DFT results

- TaNbNi (#46): RPA@r²SCAN ΔH_f -0.18 eV/atom
- YScAg₃ (#63): r²SCAN-L ΔH_f -0.23 eV/atom
- Ti₃GaN (#127): hybrid DFT (HSE06) (remark: doubtful: it includes the strain energy of another functional's geometry) ΔH_f -1.06 eV/atom
- Sr₅CaSn₂O₂ (#139): DFT (r2SCAN) ΔH_f -1.71 eV/atom
- InLa₂ (#139): DFT (r2SCAN) ΔH_f -0.43 eV/atom
- Ge₄SeTe₃ (#65): DFT-LDA ΔH_f -0.08 eV/atom
- ZnTaNO₂ (#140): DFT (r2SCAN) ΔH_f -1.57 eV/atom
- Ca₈SnGeP₂ (#139): WC (remark: doubtful: it includes the strain energy of another functional's geometry) ΔH_f -0.79 eV/atom
- HfNb2Pt (P42/mmc): DFT (PBEsol) ΔH_f -0.49 eV/atom
- ZnAl₄Si (#141): DFT (r2SCAN) ΔH_f 0.13 eV/atom
- CdHgZn₂Se₄ (#111): WC (remark: doubtful: it includes the strain energy of another functional's geometry) ΔH_f -0.50 eV/atom
- Zn₂SeS (#8): DFT (PBEsol) ΔH_f -0.74 eV/atom
- Cs₂K₃NaH₄F₂ (#5): BEEF-vdW ΔH_f -1.05 eV/atom
- AlY₂LuO₆ (#156): SCAN+rVV10 (remark: doubtful: it includes the strain energy of another functional's geometry) ΔH_f -3.58 eV/atom
- PbZnSeTe (#160): DFT (r2SCAN) ΔH_f -0.50 eV/atom
- SrRh₂Sn₂ (#139): rev-vdW-DF2 ΔH_f -0.36 eV/atom
- In2SeBr4 (I4/mmm): DFT-LDA ΔH_f -0.61 eV/atom
- BaNiZn (#187): DFT-LDA ΔH_f -0.07 eV/atom
- MgRhPtAl (F-43m): r²SCAN+SOC (remark: doubtful: it includes the strain energy of another functional's geometry) ΔH_f -0.96 eV/atom
- Ag₂MgHgF₆ (#148): optB86b-vdW (remark: doubtful: it includes the strain energy of another functional's geometry) ΔH_f -1.94 eV/atom
- Zr₂Al₃ (#83): hybrid DFT (HSE06) ΔH_f -0.55 eV/atom [lab value: Zr2Al3 (orthorhombic Zr2Al3 type (oF40), Fdd2): formation enthalpy = -298 kJ/mol (298 K, solution calorimetry in liquid Al)]
- WAlS4 (P21/c): AM05 ΔH_f -0.57 eV/atom
- Mg₄BrClI₆ (#8): r²SCAN+D3(BJ)-ATM ΔH_f -1.59 eV/atom
- K₂Na₂SiCN₄ (#8): PET-OMat-S (machine-learned potential) ΔH_f -0.30 eV/atom